First-principles data

Formula	Space group	System	observed	Method	Remark	Result
WC-type NbN	-	at p = 5 GPa	NbN (hexagonal epsilon-NbN, P63/mmc) at ambient pressure: shear modulus = 200.5 GPa (ceramic, 300 K, ultrasonic interferometry); NbN (ε, hexagonal, P63/mmc) at ambient pressure: Young's modulus = 480 GPa	PET-OMAD-S (machine-learned potential)	-	Hill shear modulus 195.9 GPa; Young's modulus (Voigt–Reuss–Hill average) 487.6 GPa; elastic constant C11 543.7 GPa; elastic constant C12 193.3 GPa; elastic constant C13 172.7 GPa; elastic constant C33 714.5 GPa
VRh2Ni	P4/mmm	-	-	SevenNet-l3i5 (machine-learned potential)	-	Hill shear modulus 93.25 GPa; Young's modulus (Voigt–Reuss–Hill average) 245.8 GPa; elastic constant C11 320.8 GPa; elastic constant C12 153.8 GPa; elastic constant C13 194.3 GPa; elastic constant C33 295.9 GPa
Na3TaSe2S2	Fmm2	-	-	hybrid DFT (HSE06)	-	Hill shear modulus 6.10 GPa; Young's modulus (Voigt–Reuss–Hill average) 16.74 GPa; frequency of the highest optical mode at Γ in the computed cell 422.1 1/cm; mixing energy relative to Na3TaS4 and Na3TaSe4 in the I-42m structure 1.132 meV per atom; ν (Hill average) 0.371; longitudinal wave velocity of the polycrystalline aggregate 3.041 km s⁻¹
Ba2MgF6	I4/mmm	-	-	PET-MAD-S 1.6+D3(BJ) (machine-learned potential)	-	Hill shear modulus 40.35 GPa; Young's modulus (Voigt–Reuss–Hill average) 101.5 GPa; elastic constant C11 143.3 GPa; elastic constant C12 33.78 GPa; elastic constant C13 44.44 GPa; elastic constant C33 101.3 GPa
Rb2NiBr5	I4mm	-	-	DFT (PBEsol)	-	Hill shear modulus 5.57 GPa; Young's modulus (Voigt–Reuss–Hill average) 14.67 GPa; elastic constant C11 20.02 GPa; elastic constant C12 9.75 GPa; elastic constant C13 10.94 GPa; elastic constant C33 16.67 GPa
PtZr2S3Se3	P3m1	-	-	MACE-MPA-0+D3(BJ) (machine-learned potential)	-	Hill shear modulus 24.56 GPa; Young's modulus (Voigt–Reuss–Hill average) 62.43 GPa; elastic constant C11 137.1 GPa; elastic constant C12 37.33 GPa; elastic constant C13 21.20 GPa; elastic constant C33 43.61 GPa
ordered PtS0.75Se0.75Te0.5	P3m1	-	-	rVV10	-	Hill shear modulus 21.92 GPa; Young's modulus (Voigt–Reuss–Hill average) 56.90 GPa; elastic constant C11 128.7 GPa; elastic constant C12 49.28 GPa; elastic constant C13 26.14 GPa; elastic constant C33 41.11 GPa
Cd2Hg3Zn3S8	P3m1	-	-	DFT (PBEsol)	-	Hill shear modulus 20.43 GPa; Young's modulus (Voigt–Reuss–Hill average) 55.45 GPa; elastic constant C11 87.60 GPa; elastic constant C12 50.02 GPa; elastic constant C13 47.51 GPa
ordered La3N2Te0.5S0.5	C2/m	-	-	MACE-MPA-0 (machine-learned potential)	-	Hill shear modulus 40.55 GPa; Young's modulus (Voigt–Reuss–Hill average) 105.2 GPa; ν (Hill average) 0.297; longitudinal wave velocity of the polycrystalline aggregate 4.606 km s⁻¹; S-wave velocity of the polycrystalline material 2.473 km s⁻¹; elastic Debye temperature θD 293.9 K
V3Pd6ZnCd2	Cmmm	-	-	SevenNet-0 (machine-learned potential)	doubtful: it relaxed to a cell whose proportions differ from the given one's by over 8%	Hill shear modulus 45.81 GPa; Young's modulus (Voigt–Reuss–Hill average) 126.2 GPa; frequency of the highest optical mode at Γ in the computed cell 246.0 1/cm; mixing energy relative to VPd2Zn and VPd2Cd in the P4/mmm structure 4.255 meV per atom; ν (Hill average) 0.377; longitudinal wave velocity of the polycrystalline aggregate 4.917 km s⁻¹
CsAlTe2	C2	-	-	DFT (PBEsol)	-	Hill shear modulus 3.47 GPa; Young's modulus (Voigt–Reuss–Hill average) 9.27 GPa; ν (Hill average) 0.335; longitudinal wave velocity of the polycrystalline aggregate 1.925 km s⁻¹; S-wave velocity of the polycrystalline material 0.960 km s⁻¹
ordered Ga0.2Al0.8P	I-4	-	-	GFN1-xTB (tight binding)	-	Hill shear modulus 36.89 GPa; Young's modulus (Voigt–Reuss–Hill average) 93.09 GPa; elastic constant C11 107.1 GPa; elastic constant C12 40.47 GPa; elastic constant C13 48.03 GPa; elastic constant C33 98.94 GPa
La2GaSn	Amm2	-	-	SevenNet-l3i5 (machine-learned potential)	-	Hill shear modulus 15.19 GPa; Young's modulus (Voigt–Reuss–Hill average) 41.09 GPa; ν (Hill average) 0.353; longitudinal wave velocity of the polycrystalline aggregate 3.241 km s⁻¹; S-wave velocity of the polycrystalline material 1.547 km s⁻¹; elastic Debye temperature θD 165.8 K
Ta5Mo	Cmmm	-	-	EAM (force field)	-	Hill shear modulus 73.37 GPa; Young's modulus (Voigt–Reuss–Hill average) 196.1 GPa; frequency of the highest optical mode at Γ in the computed cell 194.5 1/cm; ν (Hill average) 0.337; longitudinal wave velocity of the polycrystalline aggregate 4.345 km s⁻¹; S-wave velocity of the polycrystalline material 2.157 km s⁻¹
Zr2CdZn6	P6/mmm	-	-	PET-OMAD-S (machine-learned potential)	-	Hill shear modulus 39.54 GPa; Young's modulus (Voigt–Reuss–Hill average) 103.2 GPa; elastic constant C11 164.3 GPa; elastic constant C12 63.13 GPa; elastic constant C13 71.66 GPa; elastic constant C33 89.69 GPa
TaMoC2	P-6	-	-	PET-MAD-S 1.6 (machine-learned potential)	-	Hill shear modulus 136.2 GPa; Young's modulus (Voigt–Reuss–Hill average) 352.4 GPa; elastic constant C11 431.1 GPa; elastic constant C12 255.2 GPa; elastic constant C13 132.5 GPa; elastic constant C33 669.8 GPa
ordered RaFe2As0.5P1.5	Amm2	-	-	PET-MAD-S 1.6 (machine-learned potential)	-	Hill shear modulus 50.44 GPa; Young's modulus (Voigt–Reuss–Hill average) 123.9 GPa; ν (Hill average) 0.229; longitudinal wave velocity of the polycrystalline aggregate 4.472 km s⁻¹; S-wave velocity of the polycrystalline material 2.652 km s⁻¹; elastic Debye temperature θD 324.7 K
ordered K0.5Na0.5AgTe	P-3m1	-	-	MACE-MPA-0 (machine-learned potential)	-	Hill shear modulus 12.82 GPa; Young's modulus (Voigt–Reuss–Hill average) 33.01 GPa; elastic constant C11 64.95 GPa; elastic constant C12 30.10 GPa; elastic constant C13 13.65 GPa; elastic constant C33 24.55 GPa
ordered In0.75Al0.25P0.5Sb0.5	P3m1	-	-	MACE-MPA-0 (machine-learned potential)	-	Hill shear modulus 21.34 GPa; Young's modulus (Voigt–Reuss–Hill average) 56.44 GPa; elastic constant C11 80.17 GPa; elastic constant C12 41.90 GPa; elastic constant C13 32.26 GPa; elastic constant C33 105.1 GPa
YSc2In3Se6	C2/m	-	-	DFT (PBEsol)	doubtful: it relaxed to a cell whose proportions differ from the given one's by over 8%	Hill shear modulus 27.00 GPa; Young's modulus (Voigt–Reuss–Hill average) 67.68 GPa; frequency of the highest optical mode at Γ in the computed cell 250.0 1/cm; mixing energy relative to ScInSe2 and YInSe2 in the R-3m structure 4.688 meV per atom; ν (Hill average) 0.253; longitudinal wave velocity of the polycrystalline aggregate 3.863 km s⁻¹
ScPd4ZnGa2	P4/mmm	-	-	MACE-MPA-0 (machine-learned potential)	doubtful: it relaxed to a cell whose proportions differ from the given one's by over 8%	Hill shear modulus 26.89 GPa; Young's modulus (Voigt–Reuss–Hill average) 75.46 GPa; elastic constant C11 175.4 GPa; elastic constant C12 84.19 GPa; elastic constant C13 128.2 GPa; elastic constant C33 142.5 GPa
InGa3N3As	P3m1	-	-	DFT (PBEsol)	-	Hill shear modulus 52.95 GPa; Young's modulus (Voigt–Reuss–Hill average) 138.7 GPa; elastic constant C11 187.1 GPa; elastic constant C12 83.19 GPa; elastic constant C13 80.42 GPa; elastic constant C33 234.0 GPa
KInO2	P63/mmc	-	-	DFT (PBEsol)	-	Hill shear modulus 49.56 GPa; Young's modulus (Voigt–Reuss–Hill average) 126.7 GPa; elastic constant C11 186.1 GPa; elastic constant C12 73.80 GPa; elastic constant C13 44.94 GPa
ordered RbMg0.5Cd0.5F3	Fm-3m	-	-	DFT (PBEsol)	-	Hill shear modulus 33.17 GPa; Young's modulus (Voigt–Reuss–Hill average) 85.34 GPa; elastic constant C11 121.9 GPa; elastic constant C12 39.03 GPa; elastic constant C44 28.58 GPa